Calculated properties

SrTeO4 (space group C2/c) / DFT-r2SCAN (remark: doubtful: it includes the strain energy of another functional's geometry) / formation energy -1.93 eV/atom
BaPt2GeBi (space group P21/m, monoclinic) / rMS-RPBEl (remark: doubtful: it includes the strain energy of another functional's geometry) / formation energy -0.69 eV/atom
Zn2MgSr (space group R-3m, rhombohedral) / DFT-HSE06 (remark: doubtful: it includes the strain energy of another functional's geometry) / formation energy -0.13 eV/atom
CaSi2O5 (space group P-1) / r2SCAN+D3(BJ) / formation energy -3.17 eV/atom [experimental value: formation enthalpy -2483 kJ/mol (by high-temperature oxide melt calorimetry)]
Ca4S3 (space group R-3m, rhombohedral) / DFT (LDA) (remark: doubtful: it includes the strain energy of another functional's geometry) / formation energy -1.98 eV/atom
Al2Zn2Ca (space group I4/mmm, tetragonal) / DFT-r2SCAN / formation energy -0.34 eV/atom
Ga2Mg5Ba (space group Immm, orthorhombic) / r2SCAN+SOC / formation energy -0.26 eV/atom
Ti2ScCaBa2O9 (space group P-3m1, trigonal) / DFT-HSE06 / formation energy -3.07 eV/atom
Zr5CN4 (space group Immm) / r2SCAN+D3(BJ)-ATM / formation energy -1.85 eV/atom
Ni3Si4 (space group C2/m) / DFT-PBEsol / formation energy -0.49 eV/atom
strontium yttrate (space group Fd-3m, cubic) / DFT-r2SCAN / formation energy -3.66 eV/atom
Ga4Au3AgO8 (space group R-3m, rhombohedral) / DFT-r2SCAN / formation energy -1.37 eV/atom
CoCaSb2 (space group P4/nmm, tetragonal) / DFT-PBEsol / formation energy -0.49 eV/atom
Y4AgAl3 (space group P4/mmm) / DFT-r2SCAN / formation energy -0.43 eV/atom
FeCo2Ge (space group Pm-3m, cubic) / DFT-r2SCAN / formation energy -0.15 eV/atom [experimental value: FeCo2Ge (Fm-3m): formation enthalpy -0.12 eV per atom (give or take 0.022, at 298 K, by direct synthesis calorimetry)]
BaMg2Ag2Ga2 (space group R-3m) / r2SCAN+SOC (remark: doubtful: it includes the strain energy of another functional's geometry) / formation energy -0.29 eV/atom
Ti2ZrHf6 (space group P6/mmm, hexagonal) / DFT-r2SCAN / formation energy 0.05 eV/atom
Ga7P3As4 (space group R3m, rhombohedral) / PET-MAD-S 1.6 (machine-learned potential) / formation energy -0.47 eV/atom
R-niobia / DFT-HSE06 / formation energy -2.75 eV/atom [experimental value: Nb2O5 (phase not stated): formation enthalpy -1940 kJ/mol, or -2.87 eV/atom (298 K)]
Sn2SSe3 (space group Pmn21, orthorhombic) / r2SCAN+D3(BJ) / formation energy -0.47 eV/atom
Bi10NbTiLa6 (space group P-31m, trigonal) / DFT-PBEsol / formation energy -0.79 eV/atom
Ga2SnTe (space group I-42d) / PET-OMat-S (machine-learned potential) / formation energy -0.16 eV/atom
Hg3CdMgO5 (space group Cm, monoclinic) / MACE-MPA-0 (machine-learned potential) / formation energy -0.92 eV/atom
Ag2PdSc3 (space group P4/mmm, tetragonal) / DFT-PBEsol / formation energy -0.50 eV/atom
W2Nb2O11 (space group R-3m, rhombohedral), 2D sheet, 1 layer / r2SCAN+D3(BJ) / formation energy -2.46 eV/atom
LiCdInSe3 (space group Cm) / rMS-RPBEl (remark: doubtful: it includes the strain energy of another functional's geometry) / formation energy -0.75 eV/atom
In4P3Sb (space group R3m, rhombohedral) / r2SCAN+D3(BJ)+SOC / formation energy -0.28 eV/atom
La5TlSe2S2 (space group Cm) / DFT-r2SCAN / formation energy -1.97 eV/atom
PtRhMo (space group I4mm, tetragonal) / BEEF-vdW (remark: doubtful: it includes the strain energy of another functional's geometry) / formation energy -0.23 eV/atom
In2CuAg2Au3 (space group Cm, monoclinic) / DFT-PBEsol / formation energy 0.04 eV/atom
InMg5 (space group Amm2, orthorhombic) / r2SCAN+SOC (remark: doubtful: it includes the strain energy of another functional's geometry) / formation energy -0.05 eV/atom
SnIn3Au3 (space group R-3, rhombohedral) / DFT-PBEsol / formation energy -0.13 eV/atom